Computed values

Formula & Symmetry & Case & Method & Remark & E$_{vac}$ − E$_{VBM}$ [eV] & lab value \\
\hline
GeSiCSn & R3m & (11-20) surface, 3.7 Å film & PBEsol & - & 4.95 & - \\
ZnZrO3 & R3c & (11-20) surface, 7.9 Å film & LDA & - & 6.52 & - \\
InSbTe$_{2}$Se & - & atomically thin sheet & HSE06 & doubtful & 5.11 & - \\
perovskite barium zirconium sulfide & Pnma & (001) surface, film 3.5 angstroms in thickness & HSE06@PBE & - & 5.31 & - \\
Na$_{3}$AsS$_{4}$ (sodium thioarsenate) & P$\bar{4}$2$_{1}$c & (001) surface, film 10.8 angstroms in thickness & HSE06@PBE & - & 6.72 & - \\
indium gallium phosphide In$_{2}$GaP$_{3}$ & Imm2 & (010) surface, film 18.2 angstroms in thickness & rSCAN & - & 5.35 & - \\
WSe$_{2}$ (tungsten diselenide) & - & neutral Se-site vacancy (V$_\text{Se}$) in a sheet, supercell of 36 atoms & PBE & - & 5.12 & - \\
tetragonal TlInSe2 & I4/mcm & (101) surface, 10.4 Å film & r2SCAN & - & 4.99 & - \\
ordered In$_{0.5}$Al$_{0.5}$P$_{0.5}$As$_{0.5}$ & R3m & (11$\bar{2}$0) surface, film 4.1 angstroms in thickness & WC & - & 5.46 & - \\
CuSbS$_{2}$ (copper antimony disulfide) & Pnma & (100) surface, film 12.0 angstroms in thickness & PBE+D3(BJ) & - & 5.02 & CuSbS2 (Pnma): ionisation energy 4.98 eV (XPS) \\
ordered In$_{0.5}$Ga$_{0.5}$S & Pmn2$_{1}$ & (100) surface, film 7.5 angstroms in thickness & WC & - & 5.83 & - \\
SnO (tin monoxide) & Pmn2$_{1}$ & atomically thin sheet, 3 monolayers & HSE06@PBE & - & 5.66 & SnO (P4/nmm): ionisation energy 4.65 eV (film, p-type, measured in air, photoelectron spectroscopy in air) \\
zinc-blende GaSb & F-43m & (110) surface, 4.4 Å film & PBE+D3 & - & 4.85 & ionisation energy 4.91 eV ((110) face) \\
Ga2TeSe & R3m & sheet, 1 layer & PW91 & doubtful & 5.48 & - \\
ordered WSe$_{1.5}$Te$_{0.5}$ & C2/m & atomically thin sheet, 1 monolayer & vdW-DF-cx & doubtful & 5.37 & - \\
tetragonal barium peroxide & I4/mmm & (001) surface, film 13.7 angstroms in thickness & r2SCAN & - & 4.59 & - \\
As2S3 & P21/c & sheet, 1 layer & LDA & - & 5.98 & - \\
HfSiO$_{4}$ (hafnium silicate) & I4$_{1}$/amd & (110) surface, film 9.3 angstroms in thickness & PBEsol & - & 7.91 & - \\
rhombohedral germanium telluride & - & (11$\bar{2}$0) surface, film 4.2 angstroms in thickness & LDA & - & 4.56 & - \\
ordered GaTe$_{0.25}$Se$_{0.25}$S$_{0.5}$ & - & neutral S-site vacancy (V$_\text{S}$) (site 1 of 2) in a sheet, supercell of 32 atoms & r2SCAN & doubtful & 5.73 & - \\
MgTiO$_{3}$ (magnesium titanate) & - & (0001)-oriented slab, about 9 Å thick, with tin in place of the outermost magnesium & PBEsol & - & 5.84 & - \\
BAlN$_{2}$ & P3m1 & (11$\bar{2}$0) surface, film 7.1 angstroms in thickness & PBE+D4 & - & 4.96 & - \\
CdAs & Pbca & (001) surface, 8.2 Å film & r2SCAN & - & 4.73 & - \\
keatite (silica) & - & (001) surface, film 9.1 angstroms in thickness & WC & - & 7.92 & SiO2 (amorphous): ionisation energy 9.4 eV \\
lithium copper sulfide LiCuS$_{2}$ & Pnnm & (100) surface, film 11.7 angstroms in thickness & PBE & - & 6.02 & - \\
AsSbBr3I3 & - & sheet & r2SCAN & doubtful & 6.93 & - \\
Bi$_{3}$SbTe$_{6}$ & Cm & atomically thin sheet, 2 monolayers & LDA & - & 5.26 & - \\
monoclinic aluminum niobate & - & (001) surface, film 18.5 angstroms in thickness & HSE06@PBE & - & 8.14 & - \\
LiAsSe$_{2}$ & C2/m & (110) surface, film 16.2 angstroms in thickness & PBEsol & - & 5.04 & - \\
Sb3GaSe4Te2 & - & sheet & PBE+D3(BJ) & doubtful & 5.08 & - \\
NaBiF4 & R-3m & (11-20) surface, 4.0 Å film & r2SCAN & - & 7.04 & - \\
SnBiSbTe$_{4}$ & R3m & atomically thin sheet, 2 monolayers & LDA & - & 4.94 & - \\